Calculated properties

Cu3NaO4 (space group Pm-3n, #223), compare: mixture by RPBE -> RPBE equilibrium volume 10.69 Å3/atom, ΔEf (RPBE) -0.616 eV/atom, maximum local magnetic moment (RPBE) 0.00 μB
BaCuBi (space group P63/mmc), compare: mixture by RPBE -> RPBE equilibrium volume 32.88 Å3/atom, ΔEf (RPBE) -0.564 eV/atom; vs expt.: volume 30.43 Å³/atom (diffraction)
CaNaSbO4 (space group P2/m, #10), compare: mixture by RPBE -> RPBE equilibrium volume 13.74 Å3/atom, ΔEf (RPBE) -1.851 eV/atom
Al3Sc3Fe2O12 (space group Ia-3d, #230), compare: mixture by RPBE -> RPBE equilibrium volume 10.97 Å3/atom, ΔEf (RPBE) -2.498 eV/atom, maximum local magnetic moment (RPBE) 3.86 μB
Rh3La2Ge5 (space group Ibam, #72), compare: mixture by RPBE -> RPBE equilibrium volume 19.59 Å3/atom, ΔEf (RPBE) -0.813 eV/atom
rutile niobium(IV) oxide (space group P4_2/mnm, #136), compare: structure by RPBE -> RPBE equilibrium volume 12.19 Å3/atom, ΔEf (RPBE) -2.327 eV/atom; vs expt.: formation enthalpy -797 kJ/mol (rutile type); NbO2 (I41/a): volume 11.72 Å³/atom (diffraction)
CrK4Se2Cl3 (space group R-3m, #166), compare: mixture by RPBE -> RPBE equilibrium volume 29.85 Å3/atom, ΔEf (RPBE) -1.427 eV/atom, maximum local magnetic moment (RPBE) 3.19 μB
Zn3OsHo4 (space group Im-3m, #229), compare: mixture by RPBE (remark: 4f levels left out) -> RPBE equilibrium volume 22.01 Å3/atom, ΔEf (RPBE) -0.310 eV/atom
tetragonal MnCuAs (space group P4/nmm), compare: mixture by RPBE -> RPBE equilibrium volume 15.22 Å3/atom, ΔEf (RPBE) -0.074 eV/atom, maximum local magnetic moment (RPBE) 3.53 μB
Ni7Ta7B2P5 (space group Amm2, #38), compare: mixture by RPBE -> RPBE equilibrium volume 12.71 Å3/atom, ΔEf (RPBE) -0.670 eV/atom
Mo3Li4Cs2O12 (space group P1, #1), compare: elements by RPBE -> RPBE equilibrium volume 20.86 Å3/atom, ΔEf (RPBE) -2.108 eV/atom
Ni4KSb2 (space group R-3m, #166), compare: mixture by RPBE -> RPBE equilibrium volume 20.42 Å3/atom, ΔEf (RPBE) -0.214 eV/atom
Lu7Cr5O18 (space group P21/c), compare: mixture by RPBE -> RPBE equilibrium volume 11.59 Å3/atom, ΔEf (RPBE) -2.670 eV/atom, maximum local magnetic moment (RPBE) 2.35 μB
ThCs2Br6 (space group Fm-3m, #225), compare: mixture by RPBE -> RPBE equilibrium volume 50.32 Å3/atom, ΔEf (RPBE) -1.880 eV/atom
CrO3 (chromic anhydride) (space group Ama2, #40), compare: mixture by RPBE -> RPBE equilibrium volume 22.42 Å3/atom, ΔEf (RPBE) -1.608 eV/atom; vs expt.: volume 14.71 Å³/atom (diffraction), formation enthalpy -137.1 kcal/mol
Gd(OH)3·H2O (space group P2_1, #4), compare: mixture by RPBE -> RPBE equilibrium volume 9.97 Å3/atom, ΔEf (RPBE) -1.505 eV/atom, maximum local magnetic moment (RPBE) 6.86 μB